ordered K₀.₅Na₂.₅P in Immm by r2SCAN+rVV10 -> volume per atom 28.6 Å³/atom
KVO2(OH)2 in P212121 by r2SCAN meta-GGA -> volume per atom 13.4 Å³/atom
LuNiAl₄ in Cmcm by r2SCAN meta-GGA -> volume per atom 16.5 Å³/atom
MgCuAs in Pnma by r2SCAN meta-GGA -> volume per atom 16.2 Å³/atom; vs expt.: MgCuAs (P4/nmm): volume 16.31 Å³/atom (diffraction)
NdIrGe₃H in Cm by r2SCAN meta-GGA -> volume per atom 17.2 Å³/atom
K₂SiF₆ (potassium silicofluoride) in P3̄m1 by r2SCAN meta-GGA -> volume per atom 13.3 Å³/atom; vs expt.: K2SiF6 (Fm-3m): volume 14.99 Å³/atom (diffraction)
TbTh₂Al₆ in P6/mmm by r2SCAN meta-GGA -> volume per atom 23.1 Å³/atom
PbGeS2 in P21 by r2SCAN+rVV10 -> volume per atom 24.1 Å³/atom